DFT results

revTPSS gives HfTi3N4 (Cmmm, #65) (under biaxial strain of +1% in the (001) plane) a density of states within about 0.2 eV of the Fermi level of 0.425 states/eV per atom.
PET-MAD-S 1.6+D3(BJ) (machine-learned potential) gives Ba3ZrHf2O9 (P4/mmm, #123) (-1.5% [001] uniaxial strain) an energy relative to the unstrained cell of 3.364 meV/atom and a uniaxial stress, positive in tension of -5.009 GPa.
DFT-r2SCAN predicts that germania (GeO2) (Pccn, #56) has a mean electron effective mass of 0.40 electron masses.
DFT-PBE gives Ta3Nb3Ru2C4 (P-3m1, #164) (+2% [1-100] uniaxial strain) a density of states within about 0.4 eV of the Fermi level of 0.544 states/eV per atom, an energy relative to the unstrained cell of 5.552 meV/atom and a uniaxial stress, positive in tension of 6.834 GPa.
SevenNet-l3i5 (machine-learned potential) predicts that Cu2NF (P-4m2, #115) has a volume of 12.0 Å³ per atom.
CHGNet 0.3.0 (machine-learned potential) predicts that cobalt (Co) (Fm-3m, #225) has a bulk modulus of 121 GPa. As measured, Co (Fm-3m) has a bulk modulus of 187 GPa (fcc).
WC predicts that Ga2AsSb (P3m1, #156) has a shear modulus (Hill average) of 32.51 GPa, a Young's modulus (Hill average) of 82.10 GPa, an elastic constant C11 of 104.5 GPa, an elastic constant C12 of 39.65 GPa, an elastic constant C13 of 26.23 GPa and an elastic constant C33 of 125.7 GPa.
PET-MAD-S 1.6 (machine-learned potential) gives AuPdSn2 (P-3m1) a volume of 21.4 Å³ per atom.
DFT-PBEsol gives bcc iron (Im-3m, #229) (+1.5% [110] uniaxial strain) a volume of 11.1 Å³ per atom. In experiments on unstrained Fe (Im-3m), the volume is 11.77 Å³/atom (300 K, diffraction).
DFT-PBEsol predicts that Cs2TlBiCl6 (Fm-3m) has a mean electron effective mass of 0.27 electron masses.
MACE-MPA-0 (machine-learned potential) predicts that Co3Ni3P2As4 (Cm, #8) (under biaxial strain of -0.8% in the (010) plane) has a volume of 13.3 Å³ per atom.
DFT-PBEsol predicts that Ca2SrZr3O9 (P4/mmm, #123) has a calculated smallest direct gap of 3.568 eV.
DFT (LDA) predicts that SnSi2 (I4/mmm, #139) has a formation energy of 0.41 eV per atom.
PW91+SOC gives GaAlNP (P3m1) (-1% biaxial strain in the (0001) plane) a calculated band gap of 0.00 eV.
DFT-PBE predicts that Ge7S2Se5 (Immm, #71) has a lattice constant a of 3.958 Å, a lattice constant b of 5.603 Å, a lattice constant c of 27.72 Å, a density of 5.226 g/cm³ and a mean distance to the nearest neighbour of 2.769 Å.
DFT-PBE gives β-cobalt aluminide a volume of 11.6 Å³ per atom.